Simulation summary

Q: What does HSE06 give for TlNbOI4 [C2]?
A: The theoretical direct gap Eg^dir is 1.26 eV.

Q: What does HSE06 give for HgZnI4 (mercury zinc iodide) [P-4m2]?
A: The theoretical direct gap Eg^dir is 2.50 eV and the bandgap calculated with spin–orbit coupling (SOC) is 2.16 eV.

Q: What does HSE06 give for Th2PON [P3m1]?
A: The theoretical direct gap Eg^dir is 2.18 eV.

Task: estimate the HSE06 result for β-MgH2 [Pa-3].
Answer: theoretical direct gap Eg^dir 4.33 eV

Task: estimate the HSE06 result for LiSrGaH6 [F-43m].
Answer: theoretical direct gap Eg^dir 2.87 eV

Q: What does HSE06 give for NaCu2NbS4 (sodium copper niobium sulfide) [P-42m]?
A: The theoretical direct gap Eg^dir is 2.90 eV.

Task: estimate the rev-vdW-DF2 result for MoTe4I [P-1].
Answer: theoretical direct gap Eg^dir 0.68 eV

Q: What does HSE06 give for Ca3H4Br2 [I4/mmm]?
A: The theoretical direct gap Eg^dir is 3.97 eV.

Task: estimate the HSE06 result for LaTeBr [Pmmn].
Answer: theoretical direct gap Eg^dir 2.72 eV

Task: estimate the HSE06 result for Tl2(C3H6)(B12H12) [P3].
Answer: theoretical direct gap Eg^dir 5.56 eV

Q: What does HSE06 give for Li5NBr2 [Immm]?
A: The theoretical direct gap Eg^dir is 3.55 eV.

Task: estimate the HSE06+D3 result for rock-salt MnSe.
Answer: theoretical direct gap Eg^dir 3.01 eV and density ρ 5.80 g/cm^3
Experimentally, it has a density of 5.55 g/cm³ (288 K). Experimentally, MnSe (F-43m) has a band gap of 3.4 eV (film).